DFT results

Pa2GeAsTe2 in P42/mmc
functional: PBEsol
E_form: -0.86 eV/atom

Mn3B4 in Immm
functional: PBE
average volume per atom: 8.0 Å^3/atom
measured: volume = 8.24 Å³/atom (diffraction)

Mn2VGa in Fm-3m
functional: PBE
total magnetic moment per atom: 0.49 μ_B/atom
measured: saturation moment per atom = 0.415 μB (L2_1)

MnI2 (manganese diiodide) in Fd-3m, transition: Curie
functional: r2SCAN+U fit to orders
paramagnetic Curie temperature θp by total-energy mapping of magnetic orders: 8 K
measured: MnI2 (phase not stated): Curie-Weiss temperature = -4 K (35 to 200 K)

SrLuAlO4 in I4mm
functional: r²SCAN
total magnetic moment per atom: 0.00 μ_B/atom

ZrWC2 in Pnma
functional: r²SCAN
E_form: -0.50 eV/atom

Cu5Co3Mn2S8 in I-42m
functional: r²SCAN
average volume per atom: 17.1 Å^3/atom

RbSnAs in P63mc
functional: PBE
calculated density: 4.44 g/cm^3
formation energy with respect to competing phases: -34 meV/atom
atomization energy per atom: 2.69 eV/atom

Hf5NiSb3 in P63/mcm
functional: r²SCAN
calculated density: 12.17 g/cm^3
formation energy with respect to competing phases: 11 meV/atom
atomization energy per atom: 5.48 eV/atom
N(EF): 0.60 per eV per atom

perovskite BaUS3
functional: r2SCAN+rVV10
remark: the magnetic order is undecided
maximum magnetic moment on an individual atom: 1.88 μ_B
magnetization: 0.17 T

Cu2B3PS4 in I-4m2
functional: PBE
average volume per atom: 13.9 Å^3/atom

K2CdSnTe4 in I-42m
functional: r2SCAN+rVV10
calculated density: 5.03 g/cm^3
formation energy with respect to competing phases: -28 meV/atom
atomization energy per atom: 2.87 eV/atom

wurtzite manganous oxide, start: r²SCAN
functional: spin-polarised G0W0@r2SCAN
energy of the lowest unoccupied d state above the CBM (G0W0 from r2SCAN): 3.07 eV

Cs2KPd3Tl4 in R3m
functional: r²SCAN
total magnetic moment per atom: 0.00 μ_B/atom

GaMo4S8 in R3m
functional: PBE
calculated density: 4.98 g/cm^3
formation energy with respect to competing phases: 41 meV/atom
atomization energy per atom: 4.82 eV/atom

Mn2(OH)3Br in R-3m
functional: PBE
calculated density: 3.41 g/cm^3
formation energy with respect to competing phases: 29 meV/atom
atomization energy per atom: 3.91 eV/atom

VZn3 in Pm-3m, (111) surface
functional: r²SCAN
work function φ: 4.35 eV

InSeI (indium selenide iodide) in R3m
functional: r2SCAN+rVV10
E_form: -0.63 eV/atom

LiMg2Pd in Fm-3m
functional: PBE
calculated density: 3.93 g/cm^3
formation energy with respect to competing phases: -68 meV/atom
atomization energy per atom: 2.55 eV/atom
N(EF): 0.40 per eV per atom

CsKO in R-3m
functional: rev-vdW-DF2
total magnetic moment per atom: 0.00 μ_B/atom

Cs2BeCrCl6 in P21/m
functional: r2SCAN+rVV10
average volume per atom: 29.0 Å^3/atom

ZrO2 (zirconium oxide) in P42/nmc
functional: r²SCAN
total magnetic moment per atom: 0.00 μ_B/atom

LiH2PO4 (monolithium phosphate) in P21
functional: r²SCAN
total magnetic moment per atom: 0.00 μ_B/atom

Fe2NiIrPt in Cm
functional: r²SCAN
maximum magnetic moment on an individual atom: 3.20 μ_B
magnetization: 1.40 T
Fermi-level spin polarization magnitude: 22 %
E(lowest non-FM order) − E(FM): 29 meV per magnetic atom

SrLaCuH6 in P3m1
functional: r2SCANh
theoretical energy gap: 1.51 eV

RbAsSeS in Cm
functional: rev-vdW-DF2
E_form: -0.62 eV/atom

W8B6C5 in R-3m
functional: r²SCAN
shear modulus: 276.6 GPa
Young's modulus E: 663 GPa

gamma-manganese(IV) oxide in C2/m, element: Mn
functional: PBEsol+U+V (U and V by linear response)
maximum local magnetic moment (PBEsol+U+V): 2.79 μ_B

KFe2SbO5 in C2/c
functional: r2SCAN+U
theoretical Eg (direct): 3.01 eV

BaCo2Sb2 in I4/mmm
functional: r2SCAN+rVV10
maximum magnetic moment on an individual atom: 1.09 μ_B
magnetization: 0.21 T
Fermi-level spin polarization magnitude: 2 %
E(lowest non-FM order) − E(FM): 11 meV per magnetic atom

Ga2SO2(SO4)2F2 in Cm
functional: r2SCAN+rVV10
theoretical Eg (direct): 3.83 eV

FrAt (francium astatide) in Pm-3m
functional: r2SCAN+rVV10
E_form: -1.56 eV/atom